formula & space group & system & method & result & measured \\
\hline
SnSi5C6 & P3m1 & - & DFT-PBE & m$_{e}$* 0.41 m0 & - \\
hexagonal ordered GaTe$_{0.5}$Se$_{0.5}$ & P$\bar{6}$m2 & - & PBE+D3(BJ) & a-axis lattice constant 3.937 angstrom; c lattice constant 16.21 angstrom; crystallographic density D$_{x}$ 5.279 g/cc; average nearest-neighbor distance ⟨d$_{NN}$⟩ 2.512 angstrom; minimum distance from Te to its nearest neighbors 2.638 angstrom; maximum first-shell bond length around tellurium 2.638 angstrom & - \\
MgZnO2 & P3m1 & +0.75% uniaxial strain along [0001] & PBE+D3 & calculated E$_{g}$^dir 1.749 eV & MgZnO2 (alloy, P63mc): band gap = 4.5 eV (film) \\
Cr2O3 & R-3c & -1% biaxial strain in the (0001) plane & DFT-PBEsol & net spin moment 0.00 μB/atom & - \\
V2MnSi & Fm-3m & - & DFT-PBEsol & net spin moment 0.02 μB/atom & - \\
wurtzite GaN & P63mc & - & DFT-PBEsol & arithmetic mean of the Voigt and Reuss shear moduli 108.2 GPa; Young's modulus (Voigt–Reuss–Hill average) 272.6 GPa; C$_{11}$ 346.4 GPa; C$_{12}$ 127.7 GPa; C$_{13}$ 92.01 GPa & shear modulus = 121 GPa (hexagonal, Voigt average of measured single-crystal stiffnesses), Young's modulus = 308 GPa (single crystal), C11 = 390 GPa (single crystal, 300 K), C12 = 145 GPa (wurtzite), C13 = 110 GPa (wurtzite, 298 K) \\
CdHgZn2S4 & Cm & -2.4% biaxial strain in the (010) plane & DFT (r2SCAN) & a-axis lattice constant 14.55 angstrom; b-axis length 4.076 angstrom; c lattice constant 6.699 angstrom; crystallographic density D$_{x}$ 5.388 g/cc; average nearest-neighbor distance ⟨d$_{NN}$⟩ 2.363 angstrom; minimum distance from Hg to its nearest neighbors 2.496 angstrom & - \\
orthorhombic SnBaO$_{2}$ & Pma2 & - & DFT (r2SCAN) & calculated E$_{g}$^dir 2.093 eV & - \\